Hf4GeC3 (space group Pm-3m) by MS2 -> cell volume per atom 14.1 A^3/atom
ZrTa2C (space group Cmmm), -1% biaxial strain in the (001) plane by PET-OMat-S (machine-learned potential) -> cell volume per atom 16.2 A^3/atom
PSiSr (space group No. 129) by PBEsol -> ρ 3.325 g/cm3, average nearest-neighbor distance ⟨d_NN⟩ 2.439 Å, unit cell dimension a 4.210 Å, lattice constant c 8.264 Å, mean first-shell distance ⟨R⟩ for the Si site 2.169 Å
2H-GaP by PBEsol (remark: doubtful) -> ε_s 12.3 [measured: GaP (zincblende, F-43m): static permittivity 11.1 (300 K)]
hexagonal BN, (0001) in-plane biaxial strain of +2.4%, no out-of-plane cell relaxation by LDA -> calculated direct gap E_g,dir 4.240 eV [measured: BN (hexagonal (layered), P63/mmc): smallest direct gap 6.42 eV (film, 300 K, photocurrent excitation spectroscopy)]
Ca-Cu compound CaCu (space group No. 63), using the SrCu cell parameters by BEEF-vdW -> lowest Γ-point phonon frequency excluding acoustic modes (imaginary reported as negative) 93.89 cm^-1
pyrochlore-type La2O7Zr2 by HSE06 -> calculated direct gap E_g,dir 5.663 eV
β-CSi, biaxial ε_∥ = +1.5%, (111) plane by r2SCAN -> cell volume per atom 10.6 A^3/atom [measured: unstrained CSi (F-43m): volume 10.35 Å³/atom (diffraction)]
rubidium potassium magnesium phosphide RbKMg2P2 (space group No. 99) by PBEsol+D3(BJ) -> calculated band gap 1.87 eV
InAl4NAs4 (space group R3m) by PBEsol -> modulus of rigidity (Hill average) 38.10 GPa, E_Hill 98.21 GPa, single-crystal elastic constant C11 135.4 GPa, single-crystal elastic constant C12 50.87 GPa, single-crystal elastic constant C13 43.02 GPa, single-crystal elastic constant C33 154.0 GPa
La-Y-Ni-In compound LaYNi4In2 (space group No. 187) by PBEsol -> lowest Γ-point phonon frequency excluding acoustic modes (imaginary reported as negative) 70.41 cm^-1, ρ_ph(300 K) in the ab plane 18.53 μΩ·cm, 300 K lattice-scattering resistivity along c 44.13 μΩ·cm, e-ph coupling constant 0.355, 300 K electron mean free path 6.028 nm
thallium zirconium fluoride Tl2ZrF6 (space group No. 164), biaxial ε_∥ = +2%, (0001) plane by r2SCAN -> out-of-plane strain ε_⊥ for the (0001) orientation -1.925 %
Pt-Ni-Al compound PtNiAl2 (space group No. 8) by rev-vdW-DF2 (remark: doubtful: it includes the strain energy of another functional's geometry) -> E_form -0.77 eV atom⁻¹
Cr3Rb3S5Te (space group No. 8) by HSE06 -> maximum zone-centre phonon frequency ω_max of the modelled cell 334.0 cm^-1, maximum spin magnetic moment on a single atom 3.092 μ_B, mixing energy relative to RbCrS2 and RbCrTe2 in the R3m structure 39.63 meV atom⁻¹
SrCaAuSb (space group F-43m) by N12 -> Poisson's ratio (Voigt–Reuss–Hill average) 0.239, isotropic aggregate V_P 3.425 km/s, v_t (polycrystal) 2.005 km/s, θ_D^el 219.2 K
half-Heusler AsCoTi (space group No. 216), 8 GPa by PBEsol (remark: without LO-TO splitting) -> highest Γ-point phonon frequency 315 cm^-1
Zr2Al (space group I4/mcm), +4.5% uniaxial strain along [100], other dimensions held by HSE06 -> calculated band gap 0.00 eV [measured: unstrained Zr2Al (phase not stated): band gap 0 eV (metallic, no gap)]
F2Fe2OPb2S2 (space group No. 139), (001) in-plane biaxial strain of -3%, no out-of-plane cell relaxation by HSE06 -> maximum spin magnetic moment on a single atom 3.426 μ_B, E_strained − E_unstrained 24.08 meV atom⁻¹, average in-plane stress (σ_xx + σ_yy)/2 (tensile > 0) -8.246 GPa
CaMgSSe (space group No. 38), uniaxially strained by -1.2% along [010] by PBEsol -> lowest Γ-point phonon frequency excluding acoustic modes (imaginary reported as negative) -86.38 cm^-1
aluminum sulfide AlS (space group No. 166) by LDA -> calculated band gap 1.09 eV
cesium calcium lanthanum chloride CsCaLaCl6 (space group No. 149) by PBEsol -> single-crystal elastic constant C33 9.97 GPa, single-crystal elastic constant C44 5.20 GPa, Poisson's ratio (Voigt–Reuss–Hill average) 0.333, isotropic aggregate V_P 2.585 km/s, v_t (polycrystal) 1.292 km/s, θ_D^el 129.4 K
half-Heusler TiIrSb (space group F-43m) by PBEsol -> cell volume per atom 19.0 A^3/atom
chalcopyrite BeGeN2, biaxial ε_∥ = +1.6%, (001) plane by PET-OMat-S (machine-learned potential) -> E_strained − E_unstrained 4.968 meV atom⁻¹, average in-plane stress (σ_xx + σ_yy)/2 (tensile > 0) 5.198 GPa
cesium rhenium oxide Cs3ReO4 (space group No. 121) by r2SCAN+D3(BJ) -> lowest Γ-point phonon frequency excluding acoustic modes (imaginary reported as negative) 52.13 cm^-1, average high-frequency dielectric constant 3.298, long-wavelength refractive index n_∞ averaged over polarisation directions 1.816, birefringence n_∥ − n_⊥ relative to the optic axis -0.039
TiNbAlC (space group P-3m1) by r2SCAN -> ρ 5.247 g/cm3, average nearest-neighbor distance ⟨d_NN⟩ 2.329 Å, unit cell dimension a 3.078 Å, lattice constant c 13.87 Å, shortest Al–X distance (X any atom) 2.879 Å
copper gold oxide CuAuO2 (space group No. 166) by PBEsol -> lowest Γ-point phonon frequency excluding acoustic modes (imaginary reported as negative) 119.0 cm^-1
ordered AlP0.6As0.4 (space group No. 160), biaxial ε_∥ = +1.2%, (0001) plane by r2SCAN-L -> cell volume per atom 21.7 A^3/atom
CdCu2Se3SnTe (space group No. 8), biaxial ε_∥ = -1%, (010) plane by PBEsol -> cell volume per atom 25.0 A^3/atom
α-Ta, biaxial ε_∥ = -1%, (111) plane by PBEsol -> electronic DOS in a window of about ±0.2 eV centered on the Fermi energy 1.329 states/eV per atom, mean Fermi velocity ⟨v_F⟩ 6.060 10⁵ m/s, ħω_p (directional average) 9.186 eV, intraband plasma frequency ω_p (E ∥ ab) 9.182 eV, intraband plasma energy for polarisation parallel to the c axis 9.193 eV, (ρλ)_avg over directions 4.087 10⁻¹⁶ Ω m² [measured: unstrained Ta (Im-3m): plasma energy 7.2 eV (295 K, Drude fit), plasma energy 6.2 eV]
Ba-Mg-Al compound BaMgAl (space group No. 139), uniaxially strained by +1% along [110] by HSE06 (remark: without LO-TO splitting) -> highest Γ-point phonon frequency 283 cm^-1
Ba4PoTe3 (space group No. 221), biaxial ε_∥ = +1.6%, (001) plane by PBEsol -> cell volume per atom 43.7 A^3/atom
magnesium yttrium oxide Mg3Y2O6 (space group No. 160) by MACE-MPA-0+D3(BJ) (machine-learned potential) -> modulus of rigidity (Hill average) 43.12 GPa, E_Hill 113.0 GPa, single-crystal elastic constant C11 170.4 GPa, single-crystal elastic constant C12 96.20 GPa, single-crystal elastic constant C13 59.48 GPa, single-crystal elastic constant C33 139.1 GPa